Computed values

Ba2Nb5O9 in No. 123; DFT-r2SCAN; cell volume per atom 13 Å³ per atom; vs expt.: volume = 13.29 Å³/atom (diffraction)